Na2TlNbO4 [I-42m], +2% biaxial strain in the (110) plane, other dimensions held | DD-RSH-CAM | calculated band gap E$_{g}$: 5.76 eV
Bi$_{12}$ZrO$_{20}$ [I23] | MACE-MPA-0 (machine-learned potential) | volume: 17.0 Å3/atom
Zr$_{5}$PbSe$_{8}$ [C2/m] | r2SCAN+rVV10 | mean density of states in a window of roughly ±0.4 eV centred on E$_{F}$: 0.501 states/eV per atom
Sr$_{4}$AuCd$_{3}$ [Pmm2] | vdW-DF2 | volume: 35.0 Å3/atom
CaRhO$_{6}$Br [P312], same cell size and shape as SrRhO$_{6}$Br | PBEsol | directional harmonic mean hole mass ⟨1/m$_{h}$*⟩⁻¹: 1.247 m_e | Voigt–Reuss–Hill shear modulus: 40.68 GPa | Hill-averaged Young's modulus: 103.0 GPa | C$_{11}$: 200.1 GPa | C$_{12}$: 76.68 GPa
Co2Pt3Cu2 [R3m] | r2SCAN (remark: doubtful: it includes the strain energy of another functional's geometry) | formation energy from the elements: -0.02 eV atom⁻¹
MnSe$_{2}$ [P$\bar{3}$m1], parallel spins | MGGAC | magnetic moment per atom: 1.01 Bohr magnetons per atom; vs measured: MnSe2 (P-3m1): saturation moment per atom 1.3 μB (monolayer, film, approximate, MBE-grown on GaSe-seeded GaAs)
PdGa$_{6}$ [P4/mmm] | LDA | calculated band gap E$_{g}$: 0.00 eV
Sr$_{4}$Sc$_{2}$C [I4$_{1}$/amd] | r2SCAN | volume: 36.7 Å3/atom
Cd$_{4}$SSe$_{2}$Te [I$\bar{4}$m2] | r2SCAN | volume: 23.8 Å3/atom
anatase (TiO$_{2}$), +3.38% shear deformation between [001] and [100] | optB88-vdW | directional harmonic mean hole mass ⟨1/m$_{h}$*⟩⁻¹: 1.483 m_e | E$_{strain}$: 1.954 meV per atom | tangential stress: 1.601 GPa; vs measured: unstrained TiO2 (anatase, I41/amd): hole mass 0.8 m_e (298 K)
Ta3Y2S6 [R32] | r2SCAN | formation energy from the elements: -1.41 eV atom⁻¹
Rn [Fm$\bar{3}$m] | HSE06+BSE | lowest direct exciton binding energy: 1.139 eV | E$_{X}$ (lowest bright state): 4.932 eV | threshold energy for strong absorption (10 per micrometer): 4.713 eV | reflectivity at 589 nm: 6.955 % | real refractive index (589 nm): 1.716
Y$_{6}$Sc$_{2}$CN [P4/mmm], same cell size and shape as Y$_{6}$Ga$_{2}$CN | r2SCAN | mean nearest-neighbour (NN) spacing: 2.581 angstrom | mean bond length between the Sc site and its 12 nearest neighbours: 3.391 angstrom
NiSbSe$_{4}$ [C2/m], P = 0.5 GPa | r2SCAN+rVV10 | volume: 22.1 Å3/atom
InGa$_{2}$Al$_{3}$As$_{6}$ [P3m1] | HSE06 | calculated minimum vertical band gap: 1.391 eV
Heusler TaCo$_{2}$Al, biaxial ε$_{∥}$ = -1%, (110) plane | EAM (force field) | E$_{strain}$: 1.701 meV per atom | average in-plane normal stress (+ tensile, − compressive): -2.056 GPa
Mg$_{2}$FeH$_{6}$ [Fm$\bar{3}$m] | r2SCAN | formation energy from the elements: -0.32 eV atom⁻¹; vs measured: formation enthalpy -232.2 kJ/mol
SrCaFeSnO6 [F-43m] | HSE06 | calculated band gap E$_{g}$: 0.00 eV
BaCo$_{2}$Ge [P6$_{3}$/mmc] | HISS | volume: 23.5 Å3/atom
PdCuSn$_{6}$ [P$\bar{1}$] | PET-OMat-S (machine-learned potential) | volume: 24.5 Å3/atom
Ta$_{5}$Sb [Cmmm] | AM05 | mean density of states in a window of roughly ±0.2 eV centred on E$_{F}$: 0.752 states/eV per atom
SrCaSnGeSe$_{4}$ [P$\bar{1}$] | r2SCAN | formation energy from the elements: -1.24 eV atom⁻¹
W$_{2}$TaSe$_{4}$Te$_{2}$ [P3m1] | LDA | mean density of states in a window of roughly ±0.2 eV centred on E$_{F}$: 0.535 states/eV per atom
CaGe$_{2}$P$_{2}$ [R$\bar{3}$m], biaxial ε$_{∥}$ = +1.6%, (0001) plane | PBEsol | volume: 20.5 Å3/atom
Cr6O [P-31m] | PET-OMat-S (machine-learned potential) | C$_{44}$: 22.57 GPa | Voigt-Reuss-Hill Poisson ratio ν$_{VRH}$: 0.298 | aggregate compressional wave velocity V$_{P}$: 4.267 km/s | polycrystalline shear wave velocity: 2.288 km/s | elastic-constant Debye temperature T$_{D}$: 290.8 K
GeAsSe [Pnna], +4.5% uniaxial strain along [100] | r2SCAN+D3(BJ) | volume: 25.9 Å3/atom; vs measured: unstrained GeAsSe (Pnna): volume 24.94 Å³/atom (diffraction)
ZrTi5Ga2O2 [Amm2] | HISS | volume: 13.7 Å3/atom
HgZn$_{5}$STe$_{3}$Se$_{2}$ [Pm] | PET-OMat-S (machine-learned potential) (remark: without LO-TO splitting) | ω$_{max}$(Γ): 262 1/cm
Sn5SiN8 [R-3m] | PBEsol | directional harmonic mean hole mass ⟨1/m$_{h}$*⟩⁻¹: 0.786 m_e
TiZr$_{3}$S$_{4}$Se$_{4}$ [P3m1], uniaxial strain ε = +1% along [1$\bar{1}$00] | HSEsol | calculated minimum vertical band gap: 0.973 eV
Ti$_{4}$AuC$_{2}$As [P$\bar{6}$m2], uniaxial strain ε = +4.5% along [11$\bar{2}$0] | r2SCAN | mean density of states in a window of roughly ±0.2 eV centred on E$_{F}$: 0.656 states/eV per atom | E$_{strain}$: 14.52 meV per atom | σ$_{uniaxial}$ (tensile > 0): 7.896 GPa